Simulation summary

Task: estimate the PET-OMat-S (machine-learned potential) result for a tetragonal LiBeAs(100) slab in #129 (5.6 Å thick).
Answer: surface energy 0.62 J/m2

Experiment gives MnGe (P213) a saturation moment per atom of 1 μB (cubic B20 (FeSi type), ceramic, high-field magnetisation).
Q: What does LDA give for B20 manganese monogermanide?
A: The net moment is 0.89 μB/atom.

Q: What does GGA-PBEsol give for orthorhombic MnFeCo2P2 in #31?
A: The net moment is 0.82 μB/atom.

Q: What does revTPSS give for tetragonal RuRhAl2 in #123 (remark: doubtful: the average over energy may be far from the value at the Fermi level itself, and can even change the other way)?
A: The density of states within about 0.4 eV of the Fermi level is 0.476 states/eV per atom.

Q: What does PET-OMat-S (machine-learned potential) give for monoclinic TaWMo3 in #8?
A: The shear modulus (Hill average) is 103.1 GPa, the Young's modulus (Hill average) is 271.9 GPa, the Poisson's ratio (Hill average) is 0.318, the longitudinal speed of sound in a polycrystal is 5.389 km/s, the transverse speed of sound in a polycrystal is 2.784 km/s and the elastic Debye temperature is 366.1 K.

Task: estimate the GGA-PBE result for a trigonal Sn2PbS3(10-10) slab in #164 (14.5 Å thick).
Answer: mean distance to the nearest neighbour 2.700 Å, distance between the film's outermost nuclei 13.62 Å and shortest distance between two atoms 2.571 Å

Task: estimate the LDA result for N-site O (O_N) (next to 3 Ta and 3 W) in hexagonal Ta3WN4 in #187 (25% O substitution).
Answer: density of states within about 0.4 eV of the Fermi level 0.301 states/eV per atom

Task: estimate the GGA-PBEsol result for CeTiS2 in R-3m.
Answer: energy of formation -1.70 eV/atom

When Mg0.5Zn0.5O (alloy) is measured, the band gap is 4.5 eV (film, metastable solid solution).
Task: estimate the HSE result for O-site N (N_O) (next to 3 Mg and 1 Zn) in trigonal MgZnO2 in #156 (1/18 substitution) (remark: doubtful).
Answer: theoretical widest gap near the Fermi level 2.075 eV

Q: What does GGA-PBE give for a rutile tungsten dioxide(001) slab (5.4 Å thick)?
A: The density of states within about 0.2 eV of the Fermi level is 0.178 states/eV per atom.

Q: What does PBEsol+D3(BJ) give for an atomically thin sheet of trigonal Zn2PBr in #156 (3-layer stack)?
A: The ionization energy is 4.16 eV.

Task: estimate the LDA result for a tetragonal Fe2CoPd(110) slab in #123 (7.8 Å thick).
Answer: density of states within about 0.2 eV of the Fermi level 0.905 states/eV per atom, spin polarisation near the Fermi level -62.52 % and largest spin moment on one atom 3.006 μB

Q: What does PET-MAD-S 1.6 (machine-learned potential) give for Ti6CN5 in C2/m?
A: The energy of formation is -1.86 eV/atom.

Q: What does GGA-PBEsol give for N substituting for O (site 3 of 4) in Y2TaNbO8 in P2 (6.25% N)?
A: The net spin moment of the cell is 1 μB and the largest spin moment on one atom is 0.453 μB.

Q: What does r²SCAN give for ω-tungsten diboride?
A: The density of states within about 0.4 eV of the Fermi level is 0.267 states/eV per atom.

Task: estimate the GGA-PBE result for a neutral N vacancy (V_N) in tetragonal strontium diazenide (SrN2) in #139 (24-atom cell, N-rich growth conditions).
Answer: defect formation energy 0.68 eV